First-principles data

PBEsol predicts that Ca2CuS3 (space group Immm) has a V/N of 20.2 A^3/atom.
r²SCAN+D3(BJ) predicts that ordered ScIn0.5Ga0.5O3 (space group P-3m1) (at 3 GPa) has a V/N of 11.9 A^3/atom.
LDA predicts that zinc blende magnesium telluride (+2% uniaxial strain along [001]) has a V/N of 33.2 A^3/atom. As measured, unstrained MgTe (P63mc) has a volume of 32.42 Å³/atom (diffraction).
HSE06 predicts that ordered Rb0.5Li0.5CuBr2 (space group I222) has a V/N of 31.3 A^3/atom.
LDA predicts that PbMgBiH (space group P4/nmm) has a V/N of 22.2 A^3/atom.
HSE06 gives Pt3Ag (space group P-6m2) a V/N of 15.6 A^3/atom. As measured, Pt3Ag (Pm-3m) has a volume of 14.83 Å³/atom (diffraction).
r²SCAN+SOC gives MgTl2Cl4 (space group C2/m) a V/N of 26.7 A^3/atom.
BLYP gives Co2HfSi2 (space group Fmmm) a V/N of 13.9 A^3/atom.
PBEsol gives BaCaNi (space group P2_1/m) (-1% uniaxial strain along [100]) a V/N of 32.8 A^3/atom.
r2SCAN predicts that KNa5O2S (space group Cm) has a V/N of 21.5 A^3/atom.
r²SCAN+SOC predicts that ordered Mg0.5Zn0.5IrGa (space group P-3m1) has a V/N of 14.5 A^3/atom.
PET-OMat-S (machine-learned potential) gives V3Ag2 (space group Fmmm) a V/N of 15.3 A^3/atom.